Task: estimate the vdW-DF-cx result for orthorhombic MgAgAsO$_4$ (space group Cmcm).
Answer: calculated direct gap E$_g$,dir 1.642 eV

Task: estimate the r2SCANh result for rhombohedral Ba$_2$SrTeO$_6$ (space group R$\bar{3}$).
Answer: calculated direct gap E$_g$,dir 5.212 eV

Task: estimate the AM05 result for AgGaSO5 (space group C2/c) (on the lattice of AgInSO5).
Answer: calculated direct gap E$_g$,dir 1.383 eV

Task: estimate the DFT (PBEsol) result for LiNbO2 (space group P63/mmc) (+3% uniaxial strain along [11-20]).
Answer: calculated direct gap E$_g$,dir 1.349 eV

Q: What does HSE06 hybrid DFT give for trigonal MgTlO$_6$Br (space group P312) (at the lattice parameters of MgTlO$_6$I) (remark: doubtful)?
A: The calculated direct gap E$_g$,dir is 1.074 eV.

Q: What does DFT (PBEsol) give for orthorhombic Li$_3$Lu$_2$ScPt$_3$Ge$_3$ (space group Imm2)?
A: The calculated direct gap E$_g$,dir is 0.805 eV.

Q: What does r2SCAN meta-GGA give for AgGaTe2 (space group I-42d) (-2.25% uniaxial strain along [110])?
A: The calculated direct gap E$_g$,dir is 0.772 eV.
Measurements on unstrained AgGaTe2 (chalcopyrite, I-42d) find a band gap of 1.32 eV (300 K).

Q: What does mTASK give for orthorhombic PZO (space group Ima2)?
A: The calculated direct gap E$_g$,dir is 3.959 eV.

Task: estimate the WC result for Sn6SiO8 (space group F-43m).
Answer: calculated direct gap E$_g$,dir 1.601 eV

Q: What does RS-DDH give for cotunnite hafnia (ε$_{biax}$ = -1.2% in the (001) plane)?
A: The calculated direct gap E$_g$,dir is 5.116 eV.
Experiment gives unstrained HfO2 (monoclinic, P21/c) a smallest direct gap of 5.61 eV (powder, 300 K, diffuse reflectance).

Task: estimate the HSE06 hybrid DFT result for Sr3Al2O6 (space group I4/mmm) (+1.6% biaxial strain in the (001) plane).
Answer: calculated direct gap E$_g$,dir 4.020 eV
As measured, unstrained Sr3Al2O6 (Pa-3) has a band gap of 6.3 eV.

Task: estimate the revTPSS result for orthorhombic KSnH (space group Ama2).
Answer: calculated direct gap E$_g$,dir 0.549 eV

Task: estimate the TM result for orthorhombic aluminum niobate (space group Cmmm) (ε$_{biax}$ = +1% in the (100) plane).
Answer: calculated direct gap E$_g$,dir 1.493 eV

Task: estimate the HSE06 hybrid DFT result for monoclinic CaMg$_3$Se$_4$ (space group Cm).
Answer: calculated direct gap E$_g$,dir 3.506 eV

Task: estimate the HSE06 hybrid DFT result for triclinic LiSe (space group P$\bar{1}$).
Answer: calculated direct gap E$_g$,dir 1.947 eV

Task: estimate the HSE06 hybrid DFT result for monoclinic CsAg$_2$TlCl$_4$ (space group P2/m) (at the lattice parameters of CsK$_2$TlCl$_4$).
Answer: calculated direct gap E$_g$,dir 3.946 eV